Calculated properties

Crystal & Space group & Case & Method & Result & expt. \\
\hline
B2 CoFe & - & under biaxial strain of -1% in the (111) plane & DFT-PBEsol & volume 10.8 Å^3/atom & unstrained CoFe (Pm-3m): volume 11.66 Å³/atom (diffraction) \\
SnSi$_2$O$_6$ & C2 & - & r2SCAN+D3(BJ)-ATM & static dielectric constant 5.6 & - \\
CsLiCl2 & P4/nmm & - & DFT-PBEsol & lowest optical phonon frequency at Γ (imaginary shown as negative) 33.15 cm-1 & - \\
ReNiPdSe$_6$ & P312 & - & r2SCAN+rVV10 & mass per unit volume 7.730 g/cm³; ⟨d$_{NN}$⟩ 2.445 angstrom; unit-cell edge length a 6.268 angstrom; c lattice constant 5.210 angstrom; average nearest-neighbor distance at the 6-coordinate Re site 2.473 angstrom & - \\